Calculated properties

Compound	Space group	Case	Theory	Remark	Result	experimental value
trigonal PtSbSe	P3m1, #156	-	r²SCAN	-	formation energy per atom -0.4 eV per atom	-
orthorhombic Ca5Cu2Cd	Fmmm, #69	Sr incorporated on the Ca sublattice (9-fold site), 1 out of 20	SevenNet-l3i5 (machine-learned potential)	-	ΔE_sub 0.1 eV	-
hexagonal ZrPdSn	P63/mmc, #194	(10-10) facet, t_film = 12.1 Å	HSE06	-	calculated band gap Eg 0.0 eV	-
monoclinic Hf5CN4	C2/m, #12	(100) facet, t_film = 18.5 Å	r²SCAN	-	mean nearest-neighbor separation 2.200 Å; extent of the slab's atomic coordinates along the surface normal 17.32 Å; shortest interatomic distance 2.018 Å	-
tetragonal TaCoAl2	P4/mmm, #123	-	HSE06	-	electronic DOS in a window of about ±0.2 eV centered on the Fermi energy 0.251 states/eV per atom; Fermi-surface average of vF 5.318 10⁵ m/s	-
Co4Rh2Ni5	P1	-	MACE-MPA-0 (machine-learned potential)	-	compression modulus 215 GPa	-
tetragonal ordered W1.5Mo1.5Ni	P4mm, #99	neutral vacant W site (next to 4 Mo, 4 Ni and 4 W), 32-site supercell	r²SCAN	-	average outward movement of the atoms coordinating the defect site -0.045 Å; maximum host-atom displacement Δr_max 0.086 Å	-
tetragonal Mn3Co5Ni2	P4/mmm, #123	Ir incorporated on the Co sublattice (site 3 of 3), Ir doping level: 20%	LDA	not the ground state; doubtful	net magnetic moment of the simulation cell (spin only) 6.674 μ_B; largest on-site spin moment 1.559 μ_B	-
monoclinic ordered In0.25Ga0.75Se	P2/m, #10	2D sheet, 2L	HSE06+D3	-	calculated smallest direct gap 2.276 eV; harmonic mean of the directional hole effective masses 3.062 m_e	-
CaF2-type NiSi2	-	neutral vacant Si site, 24-site supercell	WC	-	electronic DOS in a window of about ±0.4 eV centered on the Fermi energy 0.285 states/eV per atom	-
tetragonal ScTi4Ir5	P4/mmm, #123	(101) facet, t_film = 8.7 Å	rMS-RPBEl	-	calculated band gap Eg 0.0 eV	-
Y2IrPdC	P4/mmm	neutral Pd vacancy, 40-atom cell	r²SCAN	-	average outward movement of the atoms coordinating the defect site 0.005 Å; maximum host-atom displacement Δr_max 0.055 Å	-
TaNbWMo	P4mm	(110) surface, 4.5 Å film	PBEsol	-	surface energy σ 3.0 J m-2	-
TaIr	P4/mmm	-	r²SCAN	-	volume per atom 16 Å³ per atom	TaIr (Pmma): volume = 15.47 Å³/atom (diffraction)
RbHS	Cmcm	(100) surface, 7.3 Å film	MS1	doubtful: it includes the strain energy of another functional's geometry	surface energy σ 0.2 J m-2	-
triclinic Y3BiO7	P-1, #2	Ge incorporated on the Bi sublattice (site 2 of 2), 1 out of 4	PBEsol	-	net magnetic moment of the simulation cell (spin only) 1 μ_B; largest on-site spin moment 0.129 μ_B	-